Calculated properties

[PBEsol] UFe4C4 (space group I4/m) (remark: doubtful): net magnetic moment μ = 0.40 μ_B/atom
[mBEEF] lead iron tantalate (space group Pmm2), uniaxial [001] strain of +1% (remark: not the ground state): net magnetic moment μ = 0.50 μ_B/atom
[LDA] MnNbO3 (space group R-3): net magnetic moment μ = 0.81 μ_B/atom
[vdW-DF2] iron diboride (space group P6/mmm): net magnetic moment μ = 0.21 μ_B/atom
[r²SCAN] Ti3Rh6MnFe2 (space group C2/m) (remark: not the ground state): net magnetic moment μ = 1.02 μ_B/atom
[PBEsol+SOC] neptunium trifluoride (space group P63/mmc): net magnetic moment μ = 0.92 μ_B/atom
[PBEsol+U] tetragonal rutile vanadium dioxide, shear strain of +0.75% between the [110] and [001] directions: net magnetic moment μ = 0.33 μ_B/atom
[M06-SX] Eu2H3F (space group P-3m1): net magnetic moment μ = 2.33 μ_B/atom
[TM] CrWN2 (space group Cm), ε_biax = -0.75% in the (001) plane: net magnetic moment μ = 0.00 μ_B/atom
[PBEsol] MgMn3Se2Te2 (space group P3m1), with the lattice vectors of MgZn3Se2Te2: net magnetic moment μ = 1.84 μ_B/atom
[PBEsol] Co3Ag4Cu (space group P2/m): net magnetic moment μ = 0.62 μ_B/atom
[HSE06] Sr2RuFeO6 (space group C2/m), +1% uniaxial strain along [100], other dimensions held (remark: doubtful: two programs disagree under PBEsol): net magnetic moment μ = 0.80 μ_B/atom
[LDA] LiMnAu2 (space group Fm-3m), noncoplanar tetrahedral spin state: net magnetic moment μ = 0.00 μ_B/atom
[PBEsol] Ni13CoIr2 (space group P4/mmm): net magnetic moment μ = 0.57 μ_B/atom
[PBEsol] Na2UF6 (space group P321): net magnetic moment μ = 0.22 μ_B/atom
[optB88-vdW] Ta2VSnSe8 (space group P3m1), uniaxial [11-20] strain of -3%: net magnetic moment μ = 0.09 μ_B/atom
[TM] CuNi (space group Pmma), with the lattice vectors of CuPt: net magnetic moment μ = 0.21 μ_B/atom
[TASK] NpOSe (space group P4/nmm), uniaxial [100] strain of +0.8%: net magnetic moment μ = 1.00 μ_B/atom
[PBEsol] RuFe2AlC (space group P4/mmm): net magnetic moment μ = 0.56 μ_B/atom
[LDA] Fe2AgGa3 (space group P4/mmm), spins ferromagnetic: net magnetic moment μ = 0.12 μ_B/atom
[mBEEF] CsPuCO5 (space group P63/mmc): net magnetic moment μ = 0.38 μ_B/atom
[LDA] Cr2Au5Si (space group Pbam) (remark: not the ground state): net magnetic moment μ = 0.92 μ_B/atom
[PBEsol] HfTiCoIn (space group P4mm), uniaxial [110] strain of +2%: net magnetic moment μ = 0.00 μ_B/atom
[r²SCAN] FeRh4ZnCd2 (space group P4/mmm), with the lattice vectors of FeRh4ZnIn2: net magnetic moment μ = 0.61 μ_B/atom
[MS2] Mn2FeGa (space group P4/mmm): net magnetic moment μ = 1.52 μ_B/atom; vs experiment: Mn2FeGa (tetragonal Heusler (D0_22-type), I4/mmm): saturation moment per atom 0.1775 μB (5 K, magnetometry)
[HSE06] gupeiite (triiron silicide), uniaxial [001] strain of +1.2%: net magnetic moment μ = 1.97 μ_B/atom; vs experiment: unstrained Fe3Si (DO3, Fm-3m): saturation moment per atom 1.2 μB (extrapolated to 0 K)
[vdW-DF2] CoPd4Zn (space group P4/mmm): net magnetic moment μ = 0.43 μ_B/atom
[BEEF-vdW] Ti6Cd2C (space group Fm-3m): net magnetic moment μ = 0.20 μ_B/atom
[HSE06] manganese(II) bromide (space group C2/m): net magnetic moment μ = 0.00 μ_B/atom
[r²SCAN] MnZnGa4O8 (space group F-43m), ε_biax = -2% in the (111) plane: net magnetic moment μ = 0.36 μ_B/atom
[WC] FeCoSi (space group P3m1), ε_biax = +2% in the (11-20) plane: net magnetic moment μ = 0.95 μ_B/atom
[r²SCAN] Ta3Co7RuAl (space group P3m1): net magnetic moment μ = 1.00 μ_B/atom